- tetragonal Al4NPAs2 in #111: GFN1-xTB (tight binding) volume 18.9 Å³ per atom
- Sn4Se3S3 in P2/m: DFT-LDA volume 23.0 Å³ per atom
- hexagonal CaY3 in #187: PET-OMAD-S (machine-learned potential) volume 32.9 Å³ per atom
- cubic CaCdAgIn in #216: r2SCAN+SOC volume 22.5 Å³ per atom
- Mo2GaC MAX phase in #194: HSEsol volume 12.8 Å³ per atom
- tetragonal BeHg4Se5 in #82, (001)-plane biaxial strain: -1%: vdW-DF2 volume 29.9 Å³ per atom
- trigonal BaMn2P2 in #164: HSE06 hybrid DFT (remark: doubtful: it relaxed to a cell whose proportions differ from the given one's by over 8%) volume 24.3 Å³ per atom [measured: BaMn2P2 (I4/mmm): volume = 21.29 Å³/atom (diffraction)]
- orthorhombic ScGaAl2N4 in #25, (001)-plane biaxial strain: +2%: DFT (PBEsol) volume 11.7 Å³ per atom
- tetragonal LaGaO2S in #99: rVV10 volume 17.5 Å³ per atom
- Kr in Pm-3n: r2SCAN+D3(BJ)-ATM+SOC volume 49.7 Å³ per atom
- MgIrCuGa in F-43m: DFT (PBEsol) volume 13.9 Å³ per atom
- hexagonal SrPtAl in #189: rSCAN volume 21.8 Å³ per atom